| crystal | space group | system | method | remark | result | experiment |
|---|---|---|---|---|---|---|
| Ti₂Ga intermetallic | Cmcm | - | MGGAC | - | density of states N(E) averaged over approximately EF ± 0.2 eV 0.768 states/eV per atom | - |
| magnesium mercury tin arsenide (MgHgSn₂As₄) | I4̄ | - | MACE-MPA-0 (machine-learned potential) | - | Hill shear modulus 13.01 GPa; Young's modulus E in the Hill approximation 35.71 GPa; C11 59.61 GPa; C12 42.47 GPa; C13 40.35 GPa; C33 54.16 GPa | - |
| Ag₄C₄N₄Te₃S | Pm | (001) biaxial strain, ε∥ = +4.5%, ε⊥ = 0 | evGW0@r2SCAN | - | calculated bandgap energy 3.1 eV | - |
| Al₃In₃N₃P₂As | P1 | constrained to the Al₃Ga₃N₃P₂As lattice | r²SCAN | - | average nearest-neighbor distance 2.023 Å | - |
| InPbSb | P63mc | -3% biaxial strain in the (0001) plane | r²SCAN | - | V/N 31 Å³ per atom | - |
| C₅H₃I₂N | Fmm2 | at 2 GPa | LDA | - | V/N 13 Å³ per atom | C5H3I2N (Fmm2) at ambient pressure: volume = 16.30 Å³/atom (148 K, diffraction) |
| C₄H₆Cl₁₀Si₄ | P1̄ | - | HSE06+D3 | - | V/N 20 Å³ per atom | volume = 18.94 Å³/atom (293 K, diffraction) |
| CoPt7Ge4 | Pm | +2% biaxial strain in the (001) plane | GGA-PBEsol | - | unit cell dimension a 5.770 Å; unit-cell edge length b 4.080 Å; unit cell dimension c 7.597 Å; crystal density 15.93 g/cm3; average nearest-neighbor distance 2.454 Å; shortest center-to-vertex distance in the Pt coordination polyhedron 2.413 Å | - |
| SrNa2SiTe4 | I222 | - | SOGGA | without LO-TO splitting | highest Γ-point phonon frequency 348 1/cm | - |
| BaSr3SeTe3 | Amm2 | +1% biaxial strain in the (010) plane | HSE | - | V/N 38 Å³ per atom | - |
| CoRu8 | I4/mmm | - | GGA-PBEsol | - | bulk modulus 334 GPa | - |
| HfTiS₃Se | Pm | +1.5% (100) biaxial strain | HSE06+D3 | - | V/N 22 Å³ per atom | - |
| zircon-type lutetium orthovanadate | - | -1% axial strain in the [110] direction | r²SCAN | - | E(ε) − E(0) 0.450 meV per atom; uniaxial stress (tension positive) -0.757 GPa | - |
| yttrium lutetium aluminum oxide (YLuAl₂O₆) | P4/mmm | - | WC | - | calculated lowest direct band-gap energy E_dir 3.186 eV | - |
| Ge₇Si₂C₃ | P3m1 | - | LAK | - | R(589 nm) 29.86 %; refractive index n (λ = 589 nm) 3.393; optical constant k at λ = 589 nm 0.226; refractive index n (λ = 193 nm) 1.791; optical constant k at λ = 193 nm 2.840 | - |
| lead zinc oxide (PbZn₂O₃) | Immm | at 10 GPa | GGA-PBEsol | - | hole conductivity effective mass (directional harmonic mean) 0.769 m₀ | - |
| C₄H₈N₁₀O₈ | P1̄ | (010) biaxial strain, ε∥ = +1.6%, ε⊥ = 0 | r2SCAN+D3(BJ) | doubtful | electron effective mass 4.85 m₀ | - |
| hafnium molybdenum silicide (Hf₆MoSi) | Pm3̄ | - | PET-OMAD-S (machine-learned potential) | - | formation energy from the elements -0.1 eV atom⁻¹ | - |
| Ag4SiGeS6 | Cm | at 8 GPa | PET-OMat-S+D3(BJ) (machine-learned potential) | - | V/N 18 Å³ per atom | - |
| WCo₁₂ intermetallic | Im3̄ | - | GGA-PBEsol | - | density of states N(E) averaged over approximately EF ± 0.4 eV 1.280 states/eV per atom; DOS spin polarization near EF -47.19 %; maximum local spin moment 1.410 μ_B | - |
| YNiCu intermetallic | Pmma | +1% (100) biaxial strain | GGA-PBEsol | - | density of states N(E) averaged over approximately EF ± 0.2 eV 0.635 states/eV per atom; E(ε) − E(0) 0.689 meV per atom; direction-averaged in-plane stress σip (positive for tension) 0.832 GPa | - |
| TaTi₃C₂V₂ | Pmm2 | - | GGA-PBEsol | - | formation energy from the elements 0.1 eV atom⁻¹ | - |
| Cu₄P₂O₉ | Pnma | constrained to the Ni₄P₂O₉ lattice | HSE | - | net magnetic moment μ 0.1 μB/atom | - |
| diplatinum silicide | P6₃/mmc | - | optB86b-vdW | - | density of states N(E) averaged over approximately EF ± 0.2 eV 0.378 states/eV per atom | - |